Simulation summary

Task: estimate the PET-MAD-S 1.6 (machine-learned potential) result for Mg$_{6}$Si$_{2}$NF (Fm$\bar{3}$m) (biaxial ε$_{∥}$ = +0.8%, (111) plane).
Answer: E(ε) − E(0) 0.934 meV atom⁻¹ and half-trace of the in-plane stress tensor (compression negative) 1.213 GPa

Q: What does DFT-HSE06 give for SrCuOF (P4/nmm)?
A: The electron effective mass m* is 0.51 mₑ.

As measured, unstrained PdSe2 (Pbca) has a volume of 21.20 Å³/atom (diffraction).
Task: estimate the DFT-HSE06 result for 1T-PdSe$_{2}$ (-1.2% uniaxial deformation along [0001]).
Answer: atomic volume 20.1 Å³/atom

Experimentally, MoSe2 (hexagonal, P63/mmc) has a density of 6.9 g/cm³ (298 K).
Q: What does r2SCAN+rVV10 give for MoSe$_{2}$ (C2/m)?
A: The lattice parameter a is 13.91 Å, the b-axis length is 3.295 Å, the lattice constant c is 5.933 Å, the volumetric mass density is 6.663 g/cm^3, the average nearest-neighbor distance is 2.535 Å and the conventional unit cell angle β is 111.5 deg.